{"formula": "cubic cobalt", "sg": "#225", "case": "Ni_Co, 12.5% Ni", "xc": "PBE", "lattice parameter a [Å]": 3.514, "⟨dNN⟩ (dopant site, 12-fold coordination) [Å]": 2.485, "relative variation of the volume per atom [%]": -0.033}
{"formula": "tetragonal GaAl3Te4", "sg": "#97", "xc": "PET-OMat-S (machine-learned potential)", "formation energy from the elements [eV atom⁻¹]": -0.24}
{"formula": "AlGaPSb", "case": "slab cut parallel to the (11-20) plane, about 8 Å thick (on the ordered crystal's own axes)", "xc": "PBE", "calculated lowest direct bandgap [eV]": 1.184}
{"formula": "Al2PAs", "sg": "R3m", "xc": "LDA", "mean electronic dielectric constant ε∞": 8.946, "isotropically averaged refractive index n(λ → ∞)": 2.991, "signed birefringence (nε − nω)": -0.002}
{"formula": "D03 trimanganese silicide (110)", "case": "6.0 Å film", "xc": "PBE", "surface formation energy [J/m2]": 2.68}
{"formula": "TiNbCN", "sg": "R3m", "case": "(11-20) surface, 7.6 Å film", "xc": "SevenNet-0 (machine-learned potential)", "surface formation energy [J/m2]": 2.40}
{"formula": "PtPd2", "sg": "I4/mmm", "case": "(001) surface, 5.9 Å film", "xc": "PBE", "WF [eV]": 5.07}
{"formula": "trigonal Nb3TaSe8", "sg": "#156", "case": "neutral Se_i, 36-atom cell", "xc": "PBE+D3(BJ)", "mean density of states in a window of roughly ±0.4 eV centred on EF [states/eV per atom]": 0.575}
{"formula": "monoclinic Al2InSc2N5", "sg": "#12", "xc": "PBEsol", "lattice parameter a [Å]": 10.12, "lattice parameter b [Å]": 3.101, "unit cell dimension c [Å]": 7.606, "ρ [g/cm3]": 5.258, "⟨dNN⟩ [Å]": 2.100, "conventional unit-cell parameter β [deg]": 119.5}
{"formula": "Ga3AlN4", "sg": "Cm", "case": "(010) surface, 7.9 Å film", "xc": "HSE06@PBE", "ionization energy [eV]": 6.55}
{"formula": "Ni2BiAsP2", "sg": "P21", "xc": "PBEsol", "volume per atom [Å³ per atom]": 16.0}
{"formula": "diamond cubic Si", "sg": "Fd-3m", "experimental value": "band gap = 1.12 eV (adamantine, 300 K)", "xc": "revPBE", "calculated Eg [eV]": 0.65}
{"formula": "C40 chromium disilicide", "sg": "#180", "experimental value": "volume = 12.02 Å³/atom (diffraction)", "xc": "MACE-MPA-0 (machine-learned potential)", "volume per atom [Å³ per atom]": 11.9}
{"formula": "Ba3HfTi2O9", "sg": "P-3m1", "xc": "SevenNet-l3i5 (machine-learned potential)", "elastic stiffness coefficient c44 [GPa]": 93.13, "polycrystalline Poisson's ratio ν (Hill average)": 0.248, "polycrystalline longitudinal elastic wave velocity vl [km/s]": 6.536, "polycrystalline transverse sound velocity [km/s]": 3.781, "Debye temperature ΘD from the average sound velocity [K]": 522.5}
{"formula": "cubic boron nitride (110)", "case": "7.7 Å film", "experimental value": "bulk BN (zincblende, F-43m): band gap = 6.3 eV (single crystal, indirect, band edge emission)", "xc": "HSE06@PBE", "calculated Eg [eV]": 3.93}
{"formula": "orthorhombic NiCoIrSi6 (100)", "sg": "#44", "case": "3.8 Å film", "xc": "PBEsol", "mean density of states in a window of roughly ±0.2 eV centred on EF [states/eV per atom]": 0.525}
{"formula": "hexagonal TiNbS4", "sg": "#187", "case": "neutral Ti_Nb, 24-atom cell", "xc": "r2SCAN+D3(BJ)", "mean outward relaxation of the nearest neighbours around the defect [Å]": -0.025, "maximum change in position of a host atom [Å]": 0.076}
{"formula": "trigonal HfSeTe", "sg": "#156", "case": "freestanding sheet, 3 layers", "xc": "optB88-vdW", "remark": "doubtful", "WF [eV]": 4.92}
{"formula": "AgReO4", "sg": "I41/a", "case": "(001) surface, 11.6 Å film", "xc": "PW91", "ionization energy [eV]": 7.41}
{"formula": "orthorhombic FeMnB2 (100)", "sg": "#31", "case": "7.4 Å film", "xc": "PBEsol", "WF [eV]": 4.84}
{"formula": "hexagonal GaInO3", "sg": "#194", "experimental value": "GaInO3 (β-Ga2O3 type, C2/m): band gap = 3.3 eV (approximate)", "xc": "PBE0@PBE", "calculated maximum bandgap in the neighbourhood of the Fermi energy [eV]": 3.591, "calculated electronic gap between occupied and empty levels [eV]": 3.591}
{"formula": "PdSe2", "sg": "Pa-3", "case": "Cu substituting for Pd, 12.5% Cu", "xc": "LDA", "lattice parameter a [Å]": 6.089, "⟨dNN⟩ (dopant site, 6-fold coordination) [Å]": 2.516, "relative variation of the volume per atom [%]": -0.694}
{"formula": "ferroelectric LiNbO3", "sg": "R3c", "case": "(11-20) surface, 5.1 Å film", "xc": "HSE06@PBE", "ionization energy [eV]": 7.52}
{"formula": "PbSiC2", "sg": "R3m", "xc": "PBE+D3", "remark": "doubtful: it includes the strain energy of another functional's geometry", "formation energy from the elements [eV atom⁻¹]": 0.87}